With r2SCAN+U, we obtain for SrBiCoSbO$_6$ (space group Pc) a V/N of 13 Å³ per atom. With r2SCAN, we obtain for NbSiO4 (space group P1) a density of 3.81 g/cm3, an energy relative to competing phases of 39 meV/atom, a crystal binding energy relative to isolated atoms of 6.61 eV per atom and a N(E$_F$) of 0.07 per eV per atom. With r2SCAN, we obtain for FeCoAu$_2$ (space group P4/nmm) a density of 14.37 g/cm3, an energy relative to competing phases of 142 meV/atom, a crystal binding energy relative to isolated atoms of 4.03 eV per atom and a N(E$_F$) of 0.43 per eV per atom. Calculations on KNiO$_2$ (space group I$\bar{4}$2d) with r2SCAN yield a formation energy from the elements of -1.3 eV per atom. Calculations on Ni$_2$Cr$_2$Se$_5$ (space group C2/m) with r2SCAN+rVV10 yield a formation energy from the elements of -0.6 eV per atom. With r2SCAN+rVV10, we obtain for GeTa2O7 (space group Cm) a V/N of 13 Å³ per atom. With HSE06, we obtain for Sr$_2$MnRuO$_6$ (space group P2/c) a V/N of 12 Å³ per atom. Experimentally, Cu3Nb2O8 (P-1) has an ordered moment of 0.69 μB (triclinic, polar helicoidal magnetic phase, powder, for Cu, 1.6 K). Calculations on Cu$_3$Nb$_2$O$_8$ (space group P$\bar{1}$) with r2SCAN+U yield a maximum on-site magnetic moment of 0.71 Bohr magnetons, a J$_s$ of 0.00 T and a min(E$_{non}$-FM) − E$_{FM}$ of -7 meV per magnetic atom. With r2SCAN, we obtain for Tc2ZnSi3 (space group P4/nmm) a V/N of 13 Å³ per atom. With r2SCAN+rVV10, we obtain for LaTiSbS$_6$ (space group Cmc2$_1$) a density of 4.15 g/cm3, an energy relative to competing phases of 130 meV/atom and a crystal binding energy relative to isolated atoms of 4.57 eV per atom. Calculations on antifluorite dirubidium oxide (space group Fm$\bar{3}$m) with HSE06 yield a calculated electronic band gap of 2.7 eV. Experimentally, CuFeO2 (R-3m) has a formation enthalpy of -127.3 kcal/mol, or -1.38 eV/atom (single crystal, 298 K). With r2SCAN+U, we obtain for delafossite CuFeO2 (space group R-3m) a formation energy from the elements of -1.3 eV per atom.